Simulation summary

We ran Stillinger-Weber (force field) on Cd2ZnHgTe4 (space group Pm) and found that its volume is 32.4 Å^3/atom.

We ran SevenNet-0 (machine-learned potential) on monoclinic Sc6P3TeSe2 (space group C2/m) and found that its Voigt–Reuss–Hill shear modulus is 37.13 GPa, its Young's modulus (Voigt–Reuss–Hill average) is 96.66 GPa, its Poisson's ratio (Voigt–Reuss–Hill average) is 0.302, its longitudinal wave speed cL in a polycrystal is 5.476 km s⁻¹, its S-wave velocity of the polycrystalline material is 2.918 km s⁻¹ and its Debye temperature from elastic wave velocities is 354.2 K.

When hexagonal LaZnPb (space group P6_3mc) is calculated with LDA (remark: doubtful: it includes the strain energy of another functional's geometry), the E_f is -0.46 eV/atom.

We ran vdW-DF2 on WTi5N3 (space group P3m1) and found that its volume is 13.1 Å^3/atom.

When tetragonal CdIn2S4 (space group I-42m) is calculated with PET-MAD-S 1.6 (machine-learned potential), the volume is 26.0 Å^3/atom. Experiment gives CdIn2S4 (Fd-3m) a volume of 22.48 Å³/atom (diffraction).

We ran WC on tetragonal LaTiPt2Al (space group I-4m2) (same cell size and shape as SrTiPt2Al) and found that its D(E) averaged from about 0.2 eV below to about 0.2 eV above EF is 1.095 states/eV per atom.

When rhombohedral B2AsSb (space group R3m) (uniaxially strained by +3% along [1-100], zero transverse strain) is calculated with GW (G₀W₀@HSE06), the computed band gap is 1.22 eV.

When L21 MnPd2In is calculated with rVV10, the D(E) averaged from about 0.2 eV below to about 0.2 eV above EF is 0.498 states/eV per atom, the average vF is 6.848 10⁵ m/s, the spin polarization ratio near the Fermi energy is -22.60 % and the largest on-site spin moment is 4.018 μ_B. In experiments on MnPd2In (Fm-3m), the ordered moment is 4.3 μB (powder, for Mn, neutron diffraction).

When tetragonal LaNbGe (space group P4/nmm) is calculated with r2SCAN, the volume is 23.6 Å^3/atom.

We ran r2SCAN on orthorhombic Ti2VSi3 (space group Amm2) (biaxially strained by -0.8% in the (100) plane) and found that its longest Ti–X distance (X = first-shell neighbor) is 2.889 Å and its strain perpendicular to the (100) plane is 0.815 %.

When monoclinic ZrPtS4 (space group Cm) is calculated with r2SCAN+D3(BJ), the volume is 20.0 Å^3/atom.

When trigonal ordered Sn0.5Ge0.25Si0.25 (space group P3m1) (+1.5% equibiaxial strain in (11-20), other strain components zero) is calculated with r2SCAN, the ⟨dNN⟩ is 2.614 Å, the shortest bond length from Sn to its first coordination sphere is 2.632 Å and the longest Sn–X distance (X = first-shell neighbor) is 2.757 Å.

We ran AM05 on trigonal YTiAu2Ge2 (space group P3m1) (same cell size and shape as YScAu2Ge2) and found that its D(E) averaged from about 0.2 eV below to about 0.2 eV above EF is 0.677 states/eV per atom and its largest on-site spin moment is 0.000 μ_B.

We ran PBEsol on MgZn2S3 (space group R3m) and found that its volume is 20.2 Å^3/atom.

When orthorhombic Cu2Si2S3O3 (space group Pmm2) is calculated with rVV10, the mean nearest-neighbor distance dNN(S) is 2.140 Å.

When cubic TaRhNi4 (space group F-43m) is calculated with PBEsol (remark: without LO-TO splitting), the top zone-centre optical mode is 441 cm^-1.

When rhombohedral KHCl2 (space group R-3m) is calculated with PBEsol, the C33 is 23.81 GPa, the C44 is 1.36 GPa, the Poisson's ratio (Voigt–Reuss–Hill average) is 0.415, the longitudinal wave speed cL in a polycrystal is 3.165 km s⁻¹, the S-wave velocity of the polycrystalline material is 1.203 km s⁻¹ and the Debye temperature from elastic wave velocities is 130.4 K.

When Na2La2SeS3 (space group Cm) is calculated with r2SCAN+D3(BJ)-ATM, the harmonic mean of the directional hole effective masses is 1.164 m_e.

We ran r2SCAN on hexagonal Mo4Al3 (space group P6/mmm) and found that its volume is 14.9 Å^3/atom.

We ran PBEsol on monoclinic In2ZrF6 (space group C2/m) and found that its frequency of the lowest Γ-point optical mode (negative values denote imaginary frequencies) is 34.02 cm^-1, its ⟨ε∞⟩ is 3.340 and its direction-averaged n(0) is 1.828.

We ran optB88-vdW on tetragonal Ta3Au (space group P4/mmm) and found that its D(E) averaged from about 0.2 eV below to about 0.2 eV above EF is 0.921 states/eV per atom and its average vF is 3.839 10⁵ m/s.

We ran PBE0 on YCrF6 (space group R-3) (-1.5% biaxial strain in the (0001) plane) and found that its volume is 16.5 Å^3/atom.

When KSc2NbO6 (space group C2/m) is calculated with PBEsol, the me* is 1.41 m_e.

We ran TPSS on AlB2-type VB2 (sheared by +1.5% between the [0001] and [1-100] axes) and found that its D(E) averaged from about 0.2 eV below to about 0.2 eV above EF is 0.405 states/eV per atom and its average vF is 4.966 10⁵ m/s.